Simulation summary

MoSSe [P-6m2], -1% uniaxial strain along [0001] by GFN1-xTB (tight binding) (remark: doubtful: it relaxed to a cell whose proportions differ from the given one's by over 8%; without LO-TO splitting) => top zone-centre optical mode 390 cm-1; vs experiment: MoSSe (P3m1): highest zone-centre phonon = 442 cm⁻¹ (film, 1 layer, 10 K, Raman)
ordered CdSe$_{0.5}$Te$_{0.5}$ [R3m] by revPBE+D3(BJ) (remark: without LO-TO splitting) => top zone-centre optical mode 182 cm-1
LiInS$_2$ [Pna2$_1$], +0.75% shear strain between [100] and [010] by PBE (remark: without LO-TO splitting) => top zone-centre optical mode 361 cm-1; vs experiment: LiInS2 (Pna21): highest zone-centre phonon = 400 cm⁻¹ (at room temperature, by infrared reflectivity, on a single crystal)
Hf4ZrN5 [R-3m] by PET-MAD-S 1.6 (machine-learned potential) (remark: without LO-TO splitting) => top zone-centre optical mode 523 cm-1
SnGe [F-43m] by PET-MAD-S 1.6 (machine-learned potential) (remark: without LO-TO splitting) => top zone-centre optical mode 227 cm-1
Ba$_2$AlTaO$_6$ [P4/mmm] by MACE-MPA-0 (machine-learned potential) (remark: without LO-TO splitting) => top zone-centre optical mode 657 cm-1
ordered Hg$_{0.5}$Zn$_{0.5}$Se$_{0.5}$Te$_{0.5}$ [R3m], -2% biaxial strain in the (10-10) plane by Stillinger-Weber (force field) (remark: without LO-TO splitting) => top zone-centre optical mode 311 cm-1
Ge4SSeTe2 [Pm] by PET-MAD-S 1.6 (machine-learned potential) (remark: without LO-TO splitting) => top zone-centre optical mode 250 cm-1
CSi$_7$ [R3] by CHGNet 0.3.0 (machine-learned potential) (remark: without LO-TO splitting) => top zone-centre optical mode 702 cm-1
PtPdNi$_2$ [I-4m2] by PET-OMat-S (machine-learned potential) (remark: without LO-TO splitting) => top zone-centre optical mode 228 cm-1
Mg$_5$HgO$_6$ [C2/m] by MACE-MPA-0 (machine-learned potential) (remark: without LO-TO splitting) => top zone-centre optical mode 570 cm-1
In$_3$Ga$_3$P$_5$As [P3m1] by PET-MAD-S 1.6 (machine-learned potential) (remark: without LO-TO splitting) => top zone-centre optical mode 376 cm-1
TiWMoAl [F-43m] by PBE (remark: without LO-TO splitting) => top zone-centre optical mode 326 cm-1
spinel Y$_2$CdSe$_4$ [Fd-3m] by PBE (remark: without LO-TO splitting) => top zone-centre optical mode 223 cm-1
ordered Zn$_{0.5}$Cd$_{0.5}$Se$_{0.25}$Te$_{0.75}$ [C2] by PET-OMAD-S+D3(BJ) (machine-learned potential) (remark: without LO-TO splitting) => top zone-centre optical mode 218 cm-1
NiAs-type TiAs, +1.6% biaxial strain in the (0001) plane, other dimensions held by PET-MAD-S 1.6 (machine-learned potential) (remark: without LO-TO splitting) => top zone-centre optical mode 247 cm-1